## ordered Cd0.5Zn0.5O [P-4m2, No. 115]
PET-MAD-S 1.6 (machine-learned potential) results
remark: without LO-TO splitting
highest zone-center phonon frequency: 503 cm⁻¹

## CdHg2Zn2S5 [Imm2]
DFT (PBE) results
volume: 24 Å³ per atom

## TlGaSSe [P-6m2, No. 187]
r2SCAN+D4 results
calculated band gap: 0.4 eV

## HfNbTi2O8 [Cmm2, No. 35]
SevenNet-0 (machine-learned potential) results
volume: 12 Å³ per atom

## HfZr3C2Ge2 [Cmm2, No. 35]
DFT (PBE) results
formation energy: -0.1 eV per atom

## 6H-zinc sulfide [P63mc, No. 186]
Stillinger-Weber (force field) results
lowest optical phonon at the zone centre (negative if imaginary): 39.01 cm⁻¹

## ordered Mg0.5Zn0.5Se [R3m, No. 160], [11-20] axis strained uniaxially by +1.5%
DFT (PBEsol) results
lattice constant a: 4.077 Å
lattice constant c: 20.07 Å
density: 4.226 g/cm³
mean distance to the nearest neighbour: 2.472 Å
shortest distance from Se to its first shell of neighbours: 2.439 Å
longest distance from Se to its first shell of neighbours: 2.579 Å

## 2H-tungsten diselenide, pressure: 1.5 GPa
PBEsol0 results
calculated band gap: 1.9 eV
experimental value: WSe2 (layer-type, P63/mmc) at ambient pressure: band gap 1.2 eV

## In4Se3S [P3m1], +0.75% biaxial strain in the (0001) plane
PBE+D3(BJ) results
hole mass (harmonic mean over directions): 0.126 m_e
energy relative to the unstrained cell: 0.526 meV/atom
mean in-plane stress, positive in tension: 0.579 GPa

## Ti2Te3S, sheet
DFT (PBEsol) results
mean distance to the nearest neighbour: 2.572 Å
height between the outermost atoms: 3.802 Å
lattice constant a: 3.385 Å
lattice constant b: 6.261 Å
mean distance from the Ti site to its 6 nearest neighbours: 2.682 Å

## gallium niobate [Pmc21, No. 26]
SevenNet-0 (machine-learned potential) results
shear modulus (Hill average): 20.88 GPa
Young's modulus (Hill average): 52.20 GPa

## Cs3LuV2O8 [P-3m1, No. 164]
PBE+U results
formation energy: -2.7 eV per atom

## SnCSi2O8 [P3, No. 143]
HSE06@PBE results
calculated smallest direct gap: 4.531 eV

## Na4Cr4PAs3 [Pmm2, No. 25], uniaxial ε_[001] = +2.4%, ε⊥ = 0
DFT (PBE) results
net magnetic moment: 0.8 μB per atom

## tantalum nitride [P-6m2, No. 187], at the lattice parameters of VN
DFT (PBE) results
calculated band gap: 0.0 eV
experimental value: unstrained TaN (ε, hexagonal B35): band gap 0 eV (a metal, no gap)

## Na4TiP2O9 [Cmme, No. 67]
HSEsol results
calculated smallest direct gap: 4.552 eV

## Pb4CGe3 [Amm2]
PET-OMat-S (machine-learned potential) results
volume: 30 Å³ per atom

## rock-salt SiC [Fm-3m]
DFT (r2SCAN) results
remark: doubtful: it includes the strain energy of another functional's geometry
energy relative to the P3m1 structure: 835.7 meV/atom

## platinum silicide [P63mc, No. 186]
DFT (PBE) results
remark: doubtful: it includes the strain energy of another functional's geometry
energy relative to the Pnma structure: 284.1 meV/atom

## K2Sb2Al2O7 [P-3m1, No. 164], shear strain of +3.6% between the [1-100] and [0001] directions
PET-MAD-S 1.6 (machine-learned potential) results
energy relative to the unstrained cell: 0.678 meV/atom
shear stress: 0.368 GPa

## PbSnTe2 [P4/mmm], +2.4% uniaxial strain along [001], other dimensions held
DFT (PBEsol) results
energy relative to the unstrained cell: 6.769 meV/atom
uniaxial stress, positive in tension: 2.669 GPa

## copper [I4/mmm, No. 139]
DFT (PBE) results
density of states within about 0.2 eV of the Fermi level: 0.315 states/eV per atom
energy relative to the P63/mmc structure: 34.89 meV/atom

## TaReS2Se2 [P-6m2, No. 187]
r2SCAN+rVV10 results
calculated band gap: 0.0 eV

## ordered W0.375Mo0.625N [Pmm2, No. 25], 56% unlike-species pairs, Pmm2 ordering
PET-OMat-S (machine-learned potential) results
lowest optical phonon at the zone centre (negative if imaginary): 83.75 cm⁻¹

## MoSi4C5 [P3m1, No. 156], uniaxial ε_[11-20] = +2.4%, ε⊥ = 0
GFN1-xTB (tight binding) results
calculated band gap: 0.0 eV

## LiPtInPb [F-43m]
PET-OMat-S (machine-learned potential) results
longitudinal speed of sound in a polycrystal: 2.643 km/s
transverse speed of sound in a polycrystal: 0.982 km/s
elastic Debye temperature: 122.4 K

## HfZr2NbN4 [R3m, No. 160], [0001] axis strained uniaxially by +0.75%
DFT (r2SCAN) results
density of states within about 0.2 eV of the Fermi level: 0.351 states/eV per atom
energy relative to the unstrained cell: 0.609 meV/atom
uniaxial stress, positive in tension: 2.281 GPa

## Sr2HfTiO6 [Pmm2, No. 25]
DFT (PBE) results
volume: 13 Å³ per atom

## Zr3Nb3Ga2 [Pmm2, No. 25]
DFT (PBE) results
remark: doubtful: it includes the strain energy of another functional's geometry
formation energy: -0.2 eV per atom

## FeB-type TiSi [Pnma]
DFT (PBE) results
lattice constant a: 6.532 Å
lattice constant b: 3.647 Å
lattice constant c: 5.006 Å
density: 4.230 g/cm³
mean distance to the nearest neighbour: 2.487 Å
experimental value: a = 6.55, b = 3.64, c = 4.99 Å (published cell of synthetic TiSi, on the paper's own axes), density 4.34 g/cm³ (orthorhombic, printed as specific gravity)

## M'-YTaO4 [P2/c], -0.8% biaxial strain in the (001) plane
DFT (PBEsol) results
energy relative to the unstrained cell: 1.530 meV/atom
mean in-plane stress, positive in tension: -2.583 GPa

## yttrium oxyselenide [P-3m1, No. 164]
DFT (PBEsol) results
calculated band gap: 2.0 eV